Q: What does DFT (r2SCAN) give for BePbS2 in R-3m (P = 1.5 GPa)?
A: The volume is 18.4 Å³ per atom.

Task: estimate the DFT (r2SCAN) result for AsCuLaMgP in Cm.
Answer: volume 21.4 Å³ per atom

Q: What does PET-OMAD-S (machine-learned potential) give for Ni6BBi2 in Fm-3m?
A: The volume is 12.8 Å³ per atom.

Task: estimate the DFT (r2SCAN) result for NaCl-type InP.
Answer: volume 20.8 Å³ per atom
Experiment gives InP (F-43m) a volume of 25.41 Å³/atom (diffraction).